Simulation summary

Formula & Symmetry & Case & Theory & Result & observed \\
\hline
SiGe3O8 & P2 & - & PBEsol & volume 8.8 Å³ per atom & - \\
Sr$_2$Pd$_3$ & Immm & - & PBEsol & density of states within about 0.2 eV of the Fermi level 0.363 states/eV per atom; shear modulus (Hill average) 27.18 GPa; Young's modulus (Hill average) 72.26 GPa; Drude plasma energy (mean over directions) 3.132 eV; resistivity times mean free path, ρλ (mean over directions) 26.93 10⁻¹⁶ Ω m²; Poisson's ratio (Hill average) 0.329 & - \\
CaAg3Ga2 & P6/mmm & - & PET-OMat-S (machine-learned potential) & lowest optical phonon at the zone centre (negative if imaginary) 46.27 cm⁻¹ & - \\
SeOF2 & P1 & at 3 GPa & r2SCAN+D3(BJ) & volume 14.0 Å³ per atom & SeOF2 (Pca21) at ambient pressure: volume = 16.44 Å³/atom (diffraction) \\
Ge$_2$Si & P3m1 & - & HSEsol & calculated band gap 1.01 eV & - \\
HgZn$_3$SeTe$_3$ & Amm2 & - & r2SCAN+D4 & volume 28.4 Å³ per atom & - \\
TiCo$_2$Al$_2$ & I4/mmm & under an applied pressure of 6 GPa & EAM (force field) & volume 13.8 Å³ per atom & - \\
HgCd$_3$SeTe$_3$ & P3m1 & - & PBEsol+D3 & volume 32.4 Å³ per atom & - \\